DFT results

formula, space group, case, functional, volume [Å³ per atom], measured
CuGaAl, F-43m, -, r2SCAN+rVV10, 15.4, -
Na₃TeF, "Pm3̄m, no. 221", under uniaxial strain of +1.2% in the [111] direction, PET-OMAD-S (machine-learned potential), 20.6, -
Ag₂ZnSiO₄, "I4̄2m, no. 121", -, DFT-HSE06, 13.0, Ag2ZnSiO4 (Pc): volume = 12.98 Å³/atom (diffraction)
La₅YIn₂N₂, "I4/mmm, no. 139", -, WC, 25.7, -